Computed values

Calculations on NSc3Si (Cmcm) with r2SCAN meta-GGA yield an average net Bader charge per Sc atom of 1.40 e, an average net Bader charge per Si atom of -2.18 e and an average net Bader charge per N atom of -2.03 e.

With r2SCAN meta-GGA, we obtain for CuPtSi2Zr (I-4m2) an average net Bader charge per Zr atom of 1.64 e, an average net Bader charge per Pt atom of -1.79 e, an average net Bader charge per Cu atom of -0.02 e and an average net Bader charge per Si atom of 0.09 e.

Calculations on Ca7CrN6 (Pbcn) with r2SCAN meta-GGA yield a hole effective mass along the a axis of 1.5 mₑ and a mh* along c of 2.2 mₑ.

Calculations on Cl6In2Np (P42/mnm) with r²SCAN+rVV10 shifted to the HSE06 gap yield a zero-frequency electronic refractive index of 1.96, a high-frequency dielectric constant ε∞ of 3.83, a refractive index at 589 nm of 2.16, a Δn (long-wavelength limit) of 0.031, a refractive-index anisotropy at 589 nm of 0.035 and an optical absorption edge at 1 μm⁻¹ (direct transitions only) of 1.98 eV.

Calculations on Sc3Pt3Zn2 (P63/mcm) with r2SCAN meta-GGA yield a DOS(EF) of 0.59 per eV per atom.

Calculations on Ba2MoNdO6 (P-1) with r²SCAN+U yield an electron effective mass of 0.95 mₑ.

With r2SCAN meta-GGA, we obtain for P2Pd8Sr (C2/m) a partial DOS of Sr 4d states at EF per eV and Sr atom of 0.18, a partial DOS of Pd 4d states at EF per eV and Pd atom of 0.29 and a partial DOS of P 3p states at EF per eV and P atom of 0.40.

With r2SCAN meta-GGA, we obtain for InPt3Sr2Zn4 (P-4m2) an unscreened Drude plasma energy of 4.57 eV, a minimum unscreened plasma energy over polarizations of 3.38 eV, a position of the lowest plasmon resonance of 11.38 eV, a Q_LSP (−ε′/ε″) at 633 nm of 0.52, a fraction of incident sunlight absorbed by an opaque specimen of 33 % and a luminous transmittance of a 10 nm thick film of 31 %.

With r2SCAN meta-GGA, we obtain for Ag2Ba2In3 (C2/m) a minimum silver–indium bond distance d_min of 2.84 Å and a minimum barium–silver bond distance d_min of 3.44 Å.

Calculations on Hf3N4 (C2/m) with GW (G0W0@r²SCAN) yield a calculated min. direct gap of 1.96 eV, a Z_VBM of 0.77, a quasiparticle weight at the conduction band minimum of 0.80, a calculated SOC-corrected band gap of 1.93 eV and a calculated direct band gap with SOC of 1.97 eV. Experimentally, Hf3N4 (I-43d) has a band gap of 2.05 eV (soft X-ray absorption and emission spectroscopy) and a band gap of 1.8 eV (at an unstated temperature, by x-ray absorption and emission).

Calculations on CuPdPt2 (R-3m) with r2SCAN meta-GGA yield an EFG tensor eigenvalue Vzz for Pd of -1.43 ×10²¹ V/m², a quadrupole asymmetry parameter for palladium of 0.00, a magnitude of e²qQ/h at the Pd site of 22.9 MHz, a highest Pd NQR frequency of 6.86 MHz, an EFG tensor eigenvalue Vzz for Cu of -2.20 ×10²¹ V/m² and a quadrupole asymmetry parameter for copper of 0.00.

With r2SCAN meta-GGA, we obtain for Nb6NiRu (I4/mmm) an ε1 at 633 nm of -9.8 and an imaginary dielectric function ε2(633 nm) of 33.